Simulation summary

Task: estimate the GGA-PBEsol result for Zn₄BeMgSe₆ (P3m1, no. 156).
Answer: atomic volume 22.0 A^3/atom

Q: What does r²SCAN give for Ti2Si2CrC5 (P3m1)?
A: The atomic volume is 11.7 A^3/atom.

Q: What does r²SCAN give for BaMgAg2Al (F222) (F222 order)?
A: The atomic volume is 25.1 A^3/atom.

Q: What does MACE-MPA-0 (machine-learned potential) give for Co₃Nb (I4/mmm, no. 139) (under 1.5 GPa pressure)?
A: The atomic volume is 12.3 A^3/atom.

Q: What does rVV10 give for NbTaPtTe₆ (Cm, no. 8) (+3% isotropic strain within the (001) plane)?
A: The atomic volume is 29.7 A^3/atom.

Task: estimate the PET-OMat-S (machine-learned potential) result for FeNaAs₂O₆ (R3, no. 146) (remark: not the ground state).
Answer: atomic volume 12.9 A^3/atom

Q: What does AM05 give for molybdenum (-2.25% isotropic strain within the (111) plane)?
A: The atomic volume is 15.0 A^3/atom.
As measured, unstrained Mo (Im-3m) has a volume of 15.59 Å³/atom (diffraction).

Q: What does rVV10 give for C₂₀Cl₁₄N₄ (P1̄, no. 2) (under 3 GPa pressure)?
A: The atomic volume is 14.6 A^3/atom.

Task: estimate the PET-OMat-S (machine-learned potential) result for Co₆ZrGe₄Si₂ (P6̄m2, no. 187) (+1% isotropic strain within the (0001) plane).
Answer: atomic volume 13.1 A^3/atom

Q: What does WC give for beta-PbO2 (P42/mnm) (+3% biaxial strain in the (001) plane)?
A: The atomic volume is 14.6 A^3/atom.
In experiments on unstrained PbO2 (P42/mnm), the volume is 13.87 Å³/atom (diffraction).

Q: What does GGA-PBEsol give for Ga2Al2NAs3 (P-4m2) (+2.25% biaxial strain in the (001) plane)?
A: The atomic volume is 19.9 A^3/atom.

Task: estimate the r²SCAN result for Cs2KRuC6N6 (Fm-3m).
Answer: atomic volume 25.7 A^3/atom